Calculated properties

HfTa2C3 in Cmcm by PET-OMat-S (machine-learned potential) -> mean atomic volume 12 A^3/atom
HfSiO4 in I41/amd by PBE -> mean atomic volume 11 A^3/atom [measured: volume 10.73 Å³/atom (diffraction)]
tetragonal HfVN2 in P4/mmm, no spin by SCAN -> mean atomic volume 10 A^3/atom
In2GaN3 in Cm, +2.4% uniaxial strain along [001] by GFN1-xTB (tight binding) -> mean atomic volume 16 A^3/atom
MoPt2-type VNi2, -1.5% biaxial strain in the (010) plane by PBEsol -> mean atomic volume 11 A^3/atom [measured: unstrained VNi2 (Immm): volume 11.57 Å³/atom (diffraction)]
monoclinic Ga4AlNSb4 in Cm by LDA -> mean atomic volume 24 A^3/atom
rhombohedral Fe2PBr in R-3m by PET-OMat-S (machine-learned potential) -> mean atomic volume 16 A^3/atom
cubic MgCr4O8 in F-43m by PBE -> mean atomic volume 11 A^3/atom